* WMoSe₄ in P-6m2, No. 187, neutral V_Se defect (next to 3 Mo), supercell size: 24 atoms: PBE+D3(BJ) mean outward relaxation of the nearest neighbours around the defect -0.046 Å, maximum atomic displacement in the host lattice 0.055 Å
* Ge₇C(11-20) surface in P3m1, No. 156, film 9.5 angstroms in thickness: DFT (PBEsol) (remark: doubtful: the gap is so narrow that the bands may be crossed or inverted) computed band gap 0.14 eV
* TaGe2Sb in R3m, (11-20) surface, 3.7 Å film: DFT (PBE) computed band gap 0.50 eV
* GaAlPAs in P3m1, No. 156, neutral P_As defect, 36-atom supercell, referenced to the pure elements: r2SCAN meta-GGA formation enthalpy -0.24 eV
* hexagonal diamond (carbon), (10-11) facet, 16.4 Å thick hydrogen-passivated film: DFT (PBE) surface energy γ relative to the bulk crystal and gas-phase H₂ -0.954 J/m2
* TiGeSi(010) surface in Fdd2, No. 43, film 4.3 angstroms in thickness: rev-vdW-DF2 DOS within ~0.2 eV of EF 0.755 states/eV per atom
* InGa₄Al₃As₈ in Pm, No. 6: PET-OMat-S (machine-learned potential) formation enthalpy -0.37 eV atom⁻¹
* VTaO₄(100) surface in Cmmm, No. 65, film 13.2 angstroms in thickness: DFT (PBE) electron work function 4.40 eV
* NbMo(110) surface in I4₁/amd, No. 141, film 4.5 angstroms in thickness: DFT (PBE) computed band gap 0.00 eV
* La₃YO₆ in Pm, No. 6: DFT-LDA formation enthalpy -3.83 eV atom⁻¹
* Cd₃SeTe₂ in I-4m2, No. 119: HSE06 hybrid DFT computed band gap 1.47 eV
* CuAlTe₂ (copper aluminum ditelluride) in R-3m, No. 166: SevenNet-l3i5 (machine-learned potential) Voigt–Reuss–Hill shear modulus 22.36 GPa, isotropic Young's modulus in the Voigt–Reuss–Hill (VRH) scheme 59.55 GPa, elastic constant C11 101.7 GPa, elastic constant C12 39.64 GPa, elastic constant C13 39.93 GPa, elastic constant C33 89.30 GPa
* Ga4AlAs5 in R3m, Ge substituting for Ga (site 3 of 4), 1 in 12: PBE+D3 computed maximum bandgap in the neighbourhood of the Fermi energy 0.223 eV, computed HOMO-LUMO gap 0.000 eV; vs experiment: Al0.2Ga0.8As (alloy, F-43m): band gap = 1.7 eV (film, host layers of quantum well solar cell)
* wurtzite BP in P63mc, (11-20) surface, 11.2 Å film: HSE06@PBE EA 4.17 eV
* GeSi₅C₅Sn in R3, No. 146, In_Si defect (site 2 of 3), 1 out of 10: DFT (PBE) energy of substitution 3.30 eV
* WMo₃SSe₇ in Cm, No. 8, atomically thin sheet, 2 ML: r²SCAN+D3(BJ) (remark: doubtful) EA 4.13 eV
* SnSSe in Cm, No. 8: r²SCAN+rVV10 (remark: doubtful: it includes the strain energy of another functional's geometry) formation enthalpy -0.52 eV atom⁻¹
* Ru₃Al(010) surface in Immm, No. 71, film 6.5 angstroms in thickness: SevenNet-l3i5 (machine-learned potential) surface energy per unit area 2.45 J/m2
* W₂SeTe₃ in C2/m, No. 12, atomically thin sheet, 1 ML: rev-vdW-DF2 me* 0.40 m_0
* Bi2IBr in C2/m: HSE06 hybrid DFT computed band gap 1.04 eV; vs experiment: BiBr0.5I0.5 (alloy, C2/m): band gap = 0.1 eV (77 K, laser ARPES on cleaved)
* vulcanite copper monotelluride: r²SCAN+D3(BJ) lattice constant a 3.219 Å, unit-cell parameter b 3.956 Å, lattice parameter c 7.040 Å; vs experiment: a = 3.155, b = 4.092, c = 6.956 Å (diffraction, on the paper's own axes)
* YCI in C2/m, No. 12: DFT-LDA DOS within ~0.2 eV of EF 0.280 states/eV per atom
* cubic V₄GaS₈(001) surface, film 14.4 angstroms in thickness: r2SCAN meta-GGA (remark: doubtful: it includes the strain energy of another functional's geometry) surface energy per unit area 0.37 J/m2
* AlN, (0001) film, about 15 Å thick, with In for the outermost Al: DFT (PBE) ionization potential 2.61 eV